DFT results

CsMg4P3(100) surface (P4/mmm, tetragonal), against: water by HSE06, as a correction to r2SCAN+rVV10 => HSE06-calculated ionization energy (IE) 5.32 eV, electron affinity (EA) from the HSE06 hybrid functional 3.30 eV
PbZrO4 (I41/a) by the study of doping limits (r2SCAN, against HSE06's band edges) => E_C − E_F at the n-type doping limit 0.55 eV, E_pin(p-type) − E_VBM 1.44 eV
Ca2Cu3Ge5 (Ibam, orthorhombic) by r2SCAN => shear elastic modulus 28 GPa, Young's modulus 76 GPa
YBO3 (Cmcm, orthorhombic) by an estimate of Ce³⁺'s light (PBEsol ΔSCF and a learned potential's force constants, scaled to measurement) => estimated Ce³⁺ 5d–4f photoluminescence (PL) energy 3.39 eV
Zr3Al3C5 (P63/mmc, hexagonal) by PBEsol => magnetic moment per atom 0.0 Bohr magnetons per atom
BaGaAlSe4 (P4/nbm, tetragonal) by r2SCAN => ε_elec from r2SCAN 5.14
Nb4GaC3 (P63/mmc) by r2SCAN => Wulff shape elongation 1.1, Wulff shape flatness 1, dominant facet family's share of the equilibrium crystal shape (ECS) area 37 %, Wulff-shape surface energy Σγ_hkl A_hkl/ΣA_hkl 2.37 J m-2, formation energy ΔE_f for a 5 nm crystallite -0.416 eV atom⁻¹, Wulff shape sphericity Ψ 0.94
Ca2Pt2Ag(112) surface (Immm, orthorhombic) by RPA, on RPBE's structures => hydrogen adsorption energy in the random phase approximation -0.58 eV
ZrRhSb(110) surface (F-43m, cubic) by r2SCAN => ionisation energy 4.1 eV
hexagonal BaFeO3 by r2SCAN+rVV10 (remark: the magnetic order is undecided) => magnetic moment per atom 0.7 Bohr magnetons per atom [lab value: BaFeO3 (cubic perovskite, Pm-3m): saturation moment per atom 0.7 μB (powder, in a saturating field, magnetisation)]
FeCo3 (Fm-3m, cubic) by r2SCAN => volume 11 A^3/atom
orthorhombic perovskite CsCaI3 by HSE06 => calculated lowest direct bandgap 5.14 eV
Zr5CuBi3 (P63/mcm), (10-10) surface by PBEsol => workfunction 4.1 eV
Hf(CN2)2 (Pbcn, orthorhombic) by the study of doping limits (r2SCAN, against HSE06's band edges) => E_C − E_F at the n-type doping limit 0.38 eV, E_pin(p-type) − E_VBM 0.83 eV
Zr2Zn2In(310) surface (P4/mbm, tetragonal) by r2SCAN => surface formation energy 1.5 J m-2
SrCd2Cl6 (P-31m, trigonal) by G0W0 from r2SCAN, before the exciton => one-shot GW bandgap before subtracting the exciton binding energy 6.52 eV
Rh3SnB(001) surface (I4/mcm, tetragonal) by r2SCAN => surface formation energy 1.6 J m-2
DyGa2 (P6/mmm) by r2SCAN => formation energy per atom -0.8 eV atom⁻¹
CaLaSn2 (Pmmn, orthorhombic) by r2SCAN => ρ 5.51 g/cm^3, energy relative to the most stable decomposition products 22 meV/atom, cohesive energy (E_coh) 3.97 eV atom⁻¹, D(E_F) 0.53 per eV per atom
CdZn2O3(010) surface (Cmc21, orthorhombic) by r2SCAN+rVV10 => surface formation energy 1.2 J m-2
La3YO6 (Ia-3), (111) surface by band alignment in G0W0 (on r2SCAN's bands) => G0W0 ionization potential of the most stable surface 6.40 eV, depth of the G0W0 quasiparticle conduction band edge below the vacuum level 1.35 eV
BaPb2Bi2 (R-3m, rhombohedral) by r2SCAN+rVV10 => ρ 8.52 g/cm^3, energy relative to the most stable decomposition products -1 meV/atom, cohesive energy (E_coh) 3.20 eV atom⁻¹, D(E_F) 0.04 per eV per atom
Zn16MnHf15O48 (R3, rhombohedral) by r2SCAN => bulk modulus B_0 193 GPa
PtSnSe (P213, cubic) by HSE06 => calculated VBM–CBM gap 0.8 eV